Computed values

Within MACE-MPA-0 (machine-learned potential), hexagonal palladium silicide (P6̄2m) (-2% biaxial strain in the (0001) plane) is found to have an energy relative to the unstrained structure of 5.446 meV per atom and an average in-plane stress (tensile positive) of -3.131 GPa.

Al4SbPAs2 (Pm) (-2% biaxial strain in the (001) plane) was studied in GFN1-xTB (tight binding) (remark: without LO-TO splitting), where its highest optical phonon frequency at Γ equals 434 cm⁻¹.

Within MACE-MPA-0 (machine-learned potential), SnW2SiO8 (Imm2) is found to have an incompressibility of 204 GPa.

tetragonal sodium bismuth sulfide (I4₁/amd) (+3% biaxial strain in the (001) plane, other dimensions held) was studied in DFT-PBEsol, where its directional harmonic mean hole mass ⟨1/mh*⟩⁻¹ equals 0.192 mₑ, its energy relative to the unstrained structure equals 19.51 meV per atom and its average in-plane stress (tensile positive) equals 4.159 GPa.

Within DFT-PBEsol, triclinic PtSi₃P₂ (P1) is found to have a formation energy per atom of -0.46 eV atom⁻¹.

Within PBE+U, trigonal YCoTeO₆ (P3̄1c) is found to have a formation energy per atom of -2.25 eV atom⁻¹.

monoclinic Hg₄GeS₆ (Cc) was studied in rSCAN, where its atomic volume equals 24.4 Å3/atom.

monoclinic Sn₂Ge₂SSeTe₂ (Pm) was studied in PBEsol0, where its calculated direct gap Eg,dir equals 1.193 eV.

Within PBE0@PBE, orthorhombic zinc silicon nitride is found to have a calculated band-gap energy of 5.67 eV.

Within MACE-MPA-0 (machine-learned potential), MoGeSi (I4mm) is found to have an atomic volume of 14.5 Å3/atom.

cubic tantalum carbide (F4̄3m) was studied in PBE+rVV10L, where its DOS near EF (about ±0.2 eV) equals 0.359 states/eV per atom and its average band velocity magnitude at EF equals 6.942 10⁵ m/s.

Within PET-OMat-S (machine-learned potential), cubic Tb-Y-Ni compound TbYNi₄ (F4̄3m) (+1% biaxial strain in the (001) plane) is found to have an energy relative to the unstrained structure of 1.438 meV per atom and an average in-plane stress (tensile positive) of 1.468 GPa.

Within DFT (LDA), AgInOTe (P3m1) (on the lattice of AgInOSe) (remark: doubtful) is found to have an average band velocity magnitude at EF of 4.576 10⁵ m/s.

α-nickel(II) sulfide (P6₃/mmc) (+2% uniaxial strain along [1-100], other dimensions held) was studied in DFT (LDA), where its lowest q = 0 optical phonon frequency ν_opt (minus sign if imaginary) equals 84.51 cm⁻¹.

tetragonal La₃Ta₂N₃O₄ (I4̄m2) (-0.75% uniaxial strain along [110]) was studied in PET-OMat-S (machine-learned potential), where its atomic volume equals 14.3 Å3/atom.

orthorhombic ordered Ge₀.₅Si₀.₅O₂ (C222₁) (+2% biaxial strain in the (001) plane) was studied in DFT-PBEsol, where its energy relative to the unstrained structure equals 1.636 meV per atom and its average in-plane stress (tensile positive) equals 1.010 GPa.

Within DFT-PBEsol, Ba2HgMgO4 (P4/mmm) is found to have a formation energy per atom of -2.12 eV atom⁻¹.

Within DFT-PBEsol, w-BN (P63mc) (-0.8% biaxial strain in the (11-20) plane) is found to have a lowest q = 0 optical phonon frequency ν_opt (minus sign if imaginary) of 468.4 cm⁻¹, an average high-frequency dielectric constant of 4.629 and a long-wavelength index of refraction (isotropic average) of 2.151. Experimentally, unstrained BN (phase not stated) has an electronic permittivity of 4.5 (optical dielectric constant) and a refractive index of 2.07 (at 1.22e+06 nm, millimetre-wave).

Within DFT-PBE, L10 iron palladium (spins alternating (110) planes) is found to have a magnetic moment per atom of 0.00 μB/atom. In the lab, FePd (alloy, Fm-3m) shows a saturation moment per atom of 1.685 μB (magnetic induction).

Within SevenNet-l3i5 (machine-learned potential), trigonal magnesium cadmium zinc oxide (MgCdZn₂O₄) (P3m1) is found to have an elastic modulus C44 of 30.00 GPa, a Hill-averaged Poisson ratio of 0.363, a speed of sound (longitudinal, polycrystalline) of 5.594 km/s, a transverse acoustic velocity vT in polycrystalline form of 2.595 km/s and a θD from the mean sound velocity of 365.8 K.

Within DFT-PBE, fcc cobalt is found to have a magnetic moment per atom of 1.63 μB/atom. In experiments on it, the saturation moment per atom is 1.7 μB (fcc, approximate value).

Within rev-vdW-DF2, trigonal PtWS₂Te₂ (P3m1) is found to have a density ρ of 8.765 g/cm^3, a mean NN distance of 2.579 Å, an a-axis lattice constant of 3.501 Å, a cell length c of 12.46 Å and a mean Pt-site bond distance (CN = 12) of 3.096 Å.

fcc lanthanum (Fm3̄m) was studied in revTPSS, where its DOS near EF (about ±0.2 eV) equals 1.776 states/eV per atom, its average band velocity magnitude at EF equals 4.535 10⁵ m/s, its shear modulus (VRH average) equals 16.23 GPa, its Young's modulus E in the Hill approximation equals 40.66 GPa, its elastic modulus C11 equals 41.06 GPa and its elastic modulus C12 equals 20.54 GPa. As measured, La (Fm-3m) has a C11 of 34.5 GPa (fcc, single crystal, 298 K, metastable fcc phase) and a C12 of 20.4 GPa (fcc, single crystal, 298 K, metastable fcc phase). As measured, La (dhcp, P63/mmc) has a shear modulus of 14.9 GPa and a Young's modulus of 38 GPa.

Within PBE+D3(BJ), tetragonal In₂O₂BrI (P4mm) is found to have a lowest q = 0 optical phonon frequency ν_opt (minus sign if imaginary) of -70.28 cm⁻¹.

Within r2SCANh, HfZr3O8 (P-4m2) is found to have a calculated direct gap Eg,dir of 5.538 eV.

rhombohedral ScSb₂FeO₆ (R3m) was studied in DFT-PBEsol, where its directional harmonic mean hole mass ⟨1/mh*⟩⁻¹ equals 1.264 mₑ and its largest local spin magnetic moment μ_spin equals 3.956 μB.

Within mBJ, Pb2HfZrO6 (Fm-3m) is found to have a directional harmonic mean hole mass ⟨1/mh*⟩⁻¹ of 0.594 mₑ.

trigonal titanium molybdenum nitride (TiMoN₂) (P3̄m1) (on the lattice of ZrMoN2) was studied in PBE+SOC, where its average band velocity magnitude at EF equals 3.095 10⁵ m/s.

Within DFT (r2SCAN), monoclinic Ni-Ag-Cu compound NiAgCu₂ (P2₁/m) (-3% biaxial strain in the (010) plane) is found to have a calculated band-gap energy of 0.00 eV.

Ge2SiC (R3m) (at 6 GPa) was studied in DFT-PBE, where its atomic volume equals 15.2 Å3/atom.

cubic Ag-Sn compound Ag₃Sn (Pm3̄m) was studied in WC, where its DOS near EF (about ±0.2 eV) equals 0.295 states/eV per atom and its average band velocity magnitude at EF equals 11.71 10⁵ m/s.

LiTi₂O₄ spinel (+4.5% biaxial strain in the (001) plane, other dimensions held) was studied in DFT-PBEsol, where its DOS near EF (about ±0.4 eV) equals 0.355 states/eV per atom, its energy relative to the unstrained structure equals 37.33 meV per atom and its average in-plane stress (tensile positive) equals 11.51 GPa.